DFT results

crystal	symmetry	case	method	result	measured
CuHgIS(100) surface	Pna21, #33	thickness t = 10.6 Å	r2SCAN+SOC	computed smallest direct gap 1.325 eV	-
As3Ga4InP2(100) surface	I-4m2, #119	thickness t = 4.0 Å	HISS	computed smallest direct gap 2.455 eV	-
ordered Cd0.8Zn0.2O(11-20) surface	R3m, #160	thickness t = 7.0 Å	HISS	computed smallest direct gap 2.555 eV	Cd0.8Zn0.2O (alloy, Fm-3m): optical gap = 2.52 eV (film, Optical gap)
ordered MoSe0.5Te1.5	Cm, #8	ultrathin sheet, 1 layer thick	HISS	computed smallest direct gap 1.616 eV; hole mass (harmonic mean over directions) 0.562 m_e	-
ordered GeS0.5Se0.5	P21/c, #14	ultrathin sheet, 1 layer thick	LDA	computed smallest direct gap 1.391 eV	bulk GeS0.5Se0.5 (alloy, Pnma): smallest direct gap = 1.38 eV (polarised absorption and photoreflectance)
Pt4S3Se3Te2	Cm, #8	ultrathin sheet, 2 ML	HSE06+D3(BJ)	computed smallest direct gap 0.762 eV	-
Cl6Cs2Sn(10-10) surface	P-3m1, #164	thickness t = 18.7 Å	r2SCAN+SOC	computed smallest direct gap 3.244 eV	bulk Cl6Cs2Sn (Fm-3m): optical gap = 4.66 eV (diffuse reflectance)
MgHg4Te5	R3m	(010) surface, 9.2 Å film	HSE06	computed smallest direct gap 1.574 eV	-